Computed values

1. Rb5AuI4 in I4/mmm, tetragonal, biaxial ε∥ = +0.5%, (001) plane: r2SCAN lowest zone-center optical phonon frequency (negative if imaginary) 13.77 cm^-1, average high-frequency dielectric constant 2.781, mean long-wavelength refractive index 1.668, birefringence n∥ − n⊥ relative to the optic axis -0.004
2. Ba4N2HI in R-3m, rhombohedral, +2.25% [0001] uniaxial strain, lateral dimensions fixed: HSE06 computed smallest valence-to-conduction band gap at the same k-point 2.136 eV
3. MgZrPdAg in F-43m, cubic: TM N(E) within ~0.2 eV of EF 0.779 states/eV per atom, mean carrier speed at the Fermi energy 3.934 10⁵ m/s
4. Pt4Ag in I4/m, tetragonal, cell parameters taken from Pt4Cu: PBEsol lowest zone-center optical phonon frequency (negative if imaginary) 123.9 cm^-1
5. Gd2In in P63/mmc, hexagonal: PBEsol volumetric mass density 8.608 g/cm^3, average nearest-neighbor distance ⟨dNN⟩ 3.173 Å, a-axis length 5.357 Å, length of lattice vector c 6.664 Å, average distance d_avg from Gd to the 11 nearest atoms 3.423 Å; vs experimental value: a = 5.413, c = 6.756 Å (powder)
6. Po3SeS5 in P1, triclinic: rVV10 mean atomic volume 27.7 Å^3/atom
7. LiS8 in P-1, triclinic: SCAN+rVV10 (remark: doubtful: the cells may differ in a second way, such as a distortion that only some of them made, so their differences needn't come from the stated change) N(E) within ~0.2 eV of EF 0.231 states/eV per atom
8. Cu4S3O in I-42m, tetragonal, at 7.5 gigapascals: r2SCAN lowest zone-center optical phonon frequency (negative if imaginary) 87.91 cm^-1